Calculated properties

We ran DFT-PBEsol on SnSeS in Imma and found that its formation energy per atom is -0.38 eV atom⁻¹. We ran HSE06@PBE on a (11-20)-oriented surface of trigonal MgBe3O4 in #156 (7.2 Å film) and found that its E_vac − E_VBM is 7.35 eV. When a (11-20)-oriented surface of trigonal InGaAlSb3 in #156 (6.6 Å film) is calculated with PW91 (remark: doubtful: so small a gap may close between the k-points), the calculated energy gap is 0.07 eV. When the (110) surface of MgO in Fm-3m (14.9 Å film) is calculated with DFT-PBE, the EA is 2.13 eV. Measurements on MgO (Fm-3m) find an electron affinity of 1.2 eV. We ran MACE-MPA-0 (machine-learned potential) on a (010)-oriented surface of orthorhombic YSc3InN5 in #44 (6.9 Å film) and found that its surface energy per unit area is 1.10 J/m². When a (110)-oriented surface of cubic GdO in #216 (7.6 Å film) is calculated with DFT-PBE (remark: not the ground state), the EA is 2.65 eV. When a neutral missing lead atom in a sheet of PbCdTe2 (36-atom cell) is calculated with PBE+D3(BJ) (remark: doubtful), the total spin moment per cell is 0.003 μ_B and the largest local magnetic moment (spin contribution) is 0.001 μ_B. When Ba2OI2 in Ibam is calculated with DFT-PBEsol (remark: doubtful: it includes the strain energy of another functional's geometry), the formation energy per atom is -2.33 eV atom⁻¹. When tetragonal MgSb2O6 in #136 is calculated with DFT-PBEsol, the formation energy per atom is -1.81 eV atom⁻¹. In the lab, it shows a formation enthalpy of -1743 kJ/mol (bystromite (tetragonal), powder, 298.15 K, high-temperature oxide melt solution calorimetry). When a neutral missing sulfur atom (3-fold site) in hexagonal La4MgOS6 in #186 (24-atom cell, from the pure elements) is calculated with DFT-r2SCAN, the formation energy is 4.57 eV. When hexagonal Ag3Cd in #194 is calculated with DFT (LDA) (remark: doubtful), the N(E) within ~0.4 eV of EF is 0.347 states/eV per atom. We ran DFT-PBE on a (10-10)-oriented surface of hexagonal MnBi in #194 (14.9 Å film) and found that its surface energy per unit area is 0.64 J/m².